1. CdSiAs2 (P3m1): DFT (LDA) D$_{calc}$ 5.125 g/cm3, mean nearest-neighbor separation 2.389 Å, cell parameter a 4.005 Å, unit-cell parameter c 6.773 Å, ⟨d$_{NN}$⟩ (Cd site, 4-fold coordination) 2.533 Å; vs experiment: CdSiAs2 (chalcopyrite, I-42d): density = 5.12 g/cm³ (X-ray density, X-ray diffraction)
2. Fe$_2$CoPt (Cmmm): DFT (PBEsol) D$_{calc}$ 12.40 g/cm3, mean nearest-neighbor separation 2.578 Å, cell parameter a 5.186 Å, b-axis lattice constant 7.213 Å, unit-cell parameter c 2.618 Å, ⟨d$_{NN}$⟩ (Pt site, 12-fold coordination) 2.587 Å
3. CsKGe$_2$Br$_6$ (Pm): DFT (r2SCAN) D$_{calc}$ 3.623 g/cm3, mean nearest-neighbor separation 2.701 Å, cell parameter a 6.199 Å, b-axis lattice constant 7.505 Å, unit-cell parameter c 8.195 Å, conventional unit cell angle β 106.7 deg
4. Sr2PbMoO6 (Fm-3m): DFT (PBEsol) D$_{calc}$ 6.152 g/cm3, mean nearest-neighbor separation 2.174 Å, cell parameter a 8.528 Å, ⟨d$_{NN}$⟩ (Pb site, 6-fold coordination) 2.360 Å
5. Ag2NiSn (F-43m), -1% uniaxial strain along [001]: DFT (PBEsol) D$_{calc}$ 10.17 g/cm3, mean nearest-neighbor separation 2.752 Å, minimum distance from Sn to its nearest neighbors 2.752 Å, distance from Sn to its farthest first-shell neighbor 2.752 Å, mean transverse strain ε$_{trans}$ 0.476 %
6. Re4S3Se3Te2 (P3m1): rev-vdW-DF2 D$_{calc}$ 9.064 g/cm3, mean nearest-neighbor separation 2.509 Å, cell parameter a 3.299 Å, unit-cell parameter c 25.92 Å, ⟨d$_{NN}$⟩ (Re site, 6-fold coordination) 2.538 Å
7. Pb$_2$NbSnO$_6$ (P4/mmm): DFT (PBEsol) D$_{calc}$ 8.857 g/cm3, mean nearest-neighbor separation 2.182 Å, cell parameter a 4.077 Å, unit-cell parameter c 8.144 Å, ⟨d$_{NN}$⟩ (Pb site, 12-fold coordination) 2.882 Å
8. Hf$_4$Tl$_3$ (P6/mmm): DFT (PBEsol) D$_{calc}$ 14.52 g/cm3, mean nearest-neighbor separation 2.854 Å, cell parameter a 5.696 Å, unit-cell parameter c 5.401 Å, ⟨d$_{NN}$⟩ (Tl site, 12-fold coordination) 3.064 Å
9. Hf$_4$CNS$_2$ (P312): DFT (PBE) D$_{calc}$ 11.39 g/cm3, mean nearest-neighbor separation 2.366 Å, cell parameter a 5.819 Å, unit-cell parameter c 11.99 Å
10. Lu2TaNbO8 (C2): DFT (r2SCAN) D$_{calc}$ 8.737 g/cm3, mean nearest-neighbor separation 1.953 Å, cell parameter a 6.971 Å, b-axis lattice constant 10.84 Å, unit-cell parameter c 5.047 Å, conventional unit cell angle β 131.5 deg
11. SnSiC$_2$ (Pmm2): DFT (PBEsol) D$_{calc}$ 4.814 g/cm3, mean nearest-neighbor separation 1.839 Å, cell parameter a 2.610 Å, b-axis lattice constant 3.079 Å, unit-cell parameter c 7.333 Å, ⟨d$_{NN}$⟩ (Sn site, 2-fold coordination) 2.356 Å
12. Pd$_2$GeSi (P2$_1$): DFT (LDA) D$_{calc}$ 8.884 g/cm3, mean nearest-neighbor separation 2.464 Å, cell parameter a 4.936 Å, b-axis lattice constant 4.673 Å, unit-cell parameter c 5.119 Å, conventional unit cell angle β 96.89 deg
13. W$_6$AlSiC$_4$ (P-6m2): DFT (PBEsol) D$_{calc}$ 13.78 g/cm3, mean nearest-neighbor separation 2.219 Å, cell parameter a 3.065 Å, unit-cell parameter c 17.86 Å, avg. 1NN shell distance (W site) 2.146 Å
14. rock-salt SnTe: DFT (PBEsol) D$_{calc}$ 6.578 g/cm3, mean nearest-neighbor separation 3.144 Å, cell parameter a 6.289 Å, ⟨d$_{NN}$⟩ (Sn site, 6-fold coordination) 3.144 Å; vs experiment: density = 6.445 g/cm³ (single crystal, 300 K), a = 6.28 Å (cubic)
15. HfO$_2$ (Pa-3): DFT (PBE) D$_{calc}$ 9.965 g/cm3, cell parameter a 5.196 Å, ⟨d$_{NN}$⟩ (Hf site, 6-fold coordination) 2.121 Å; vs experiment: HfO2 (phase not stated): density = 10.2 g/cm³
16. K$_2$AuGaCl$_6$ (Fm-3m): DFT (PBEsol) D$_{calc}$ 3.701 g/cm3, mean nearest-neighbor separation 2.641 Å, cell parameter a 10.00 Å, ⟨d$_{NN}$⟩ (K site, 12-fold coordination) 3.538 Å
17. In$_3$P$_2$As (P3m1): DFT (r2SCAN) D$_{calc}$ 5.000 g/cm3, mean nearest-neighbor separation 2.571 Å, cell parameter a 4.223 Å, unit-cell parameter c 10.35 Å, ⟨d$_{NN}$⟩ (In site, 4-fold coordination) 2.587 Å
18. InGaBi$_2$ (P3m1): DFT (PBE) D$_{calc}$ 6.791 g/cm3, mean nearest-neighbor separation 2.843 Å, cell parameter a 4.690 Å, unit-cell parameter c 7.733 Å, ⟨d$_{NN}$⟩ (Bi site, 4-fold coordination) 2.883 Å
19. B1 CrN: DFT (PBEsol) (remark: not the ground state) D$_{calc}$ 6.600 g/cm3, mean nearest-neighbor separation 2.025 Å, cell parameter a 4.050 Å, ⟨d$_{NN}$⟩ (Cr site, 6-fold coordination) 2.025 Å; vs experiment: density = 6.1 g/cm³ (B1, X-ray density), a = 4.151 Å (powder, 295 K, X-ray diffraction)
20. rock-salt GaN: DFT (PBEsol) D$_{calc}$ 7.392 g/cm3, mean nearest-neighbor separation 2.111 Å, cell parameter a 4.222 Å, ⟨d$_{NN}$⟩ (Ga site, 6-fold coordination) 2.111 Å; vs experiment: GaN (P63mc): density = 6.15 g/cm³ (298 K)
21. Ga$_2$AlN$_2$Sb (P3m1): DFT (PBE) D$_{calc}$ 5.150 g/cm3, mean nearest-neighbor separation 2.088 Å, cell parameter a 3.161 Å, unit-cell parameter c 11.78 Å, ⟨d$_{NN}$⟩ (N site, 4-fold coordination) 1.952 Å
22. Pb$_4$SSe$_3$ (P-6m2): DFT (r2SCAN) D$_{calc}$ 6.485 g/cm3, mean nearest-neighbor separation 2.964 Å, cell parameter a 5.134 Å, unit-cell parameter c 12.32 Å, ⟨d$_{NN}$⟩ (Pb site, 4-fold coordination) 2.984 Å
23. B2 RhAl: DFT (PBEsol) D$_{calc}$ 8.214 g/cm3, mean nearest-neighbor separation 2.574 Å, cell parameter a 2.972 Å, ⟨d$_{NN}$⟩ (Rh site, 8-fold coordination) 2.574 Å; vs experiment: density = 8.1 g/cm³ (X-ray), a = 2.98 Å (CsCl type)
24. InGa$_2$AlS$_6$ (Cm): DFT (PBE) D$_{calc}$ 3.769 g/cm3, mean nearest-neighbor separation 2.343 Å, cell parameter a 16.02 Å, b-axis lattice constant 3.721 Å, unit-cell parameter c 7.154 Å, conventional unit cell angle β 101.9 deg
25. ScLiZr$_2$O$_6$ (I-42m): DFT (PBEsol) D$_{calc}$ 4.446 g/cm3, mean nearest-neighbor separation 2.140 Å, cell parameter a 5.474 Å, unit-cell parameter c 8.235 Å, ⟨d$_{NN}$⟩ (Li site, 20-fold coordination) 3.085 Å
26. Sr$_2$InPO$_6$ (Fm-3m): DFT (PBEsol) D$_{calc}$ 6.066 g/cm3, mean nearest-neighbor separation 1.971 Å, cell parameter a 7.700 Å, ⟨d$_{NN}$⟩ (P site, 6-fold coordination) 1.734 Å
27. BiScO$_3$ (P3m1): DFT (PBEsol) D$_{calc}$ 7.636 g/cm3, mean nearest-neighbor separation 2.212 Å, cell parameter a 3.564 Å, ⟨d$_{NN}$⟩ (Bi site, 6-fold coordination) 2.400 Å
28. Hf$_3$CN$_2$ (Cmmm): DFT (r2SCAN) D$_{calc}$ 13.40 g/cm3, mean nearest-neighbor separation 2.272 Å, cell parameter a 4.567 Å, b-axis lattice constant 13.69 Å, unit-cell parameter c 4.561 Å
29. SnZnO$_2$ (P4/mmm): DFT (PBE) D$_{calc}$ 6.507 g/cm3, mean nearest-neighbor separation 2.364 Å, cell parameter a 3.415 Å, unit-cell parameter c 4.727 Å, ⟨d$_{NN}$⟩ (Sn site, 6-fold coordination) 2.398 Å
30. HfTiZr$_2$Se$_8$ (I-42m): DFT (PBE) D$_{calc}$ 6.010 g/cm3, mean nearest-neighbor separation 2.586 Å, cell parameter a 6.527 Å, unit-cell parameter c 13.50 Å, avg. 1NN shell distance (Se site) 2.645 Å
31. AuCu3-type ScIn3 (Pm-3m): DFT (PBEsol) D$_{calc}$ 7.312 g/cm3, mean nearest-neighbor separation 3.150 Å, cell parameter a 4.455 Å, ⟨d$_{NN}$⟩ (Sc site, 12-fold coordination) 3.150 Å; vs experiment: a = 4.477 Å (Cu3Au type)
32. Ag$_2$S (Fm-3m): DFT (PBEsol) D$_{calc}$ 7.291 g/cm3, mean nearest-neighbor separation 2.637 Å, cell parameter a 6.089 Å, shortest interatomic distance involving Ag 2.637 Å; vs experiment: density = 6.68 g/cm³ (high-argentite, I, cubic, 873 K, X-ray density), a = 6.269 Å (high argentite, cubic)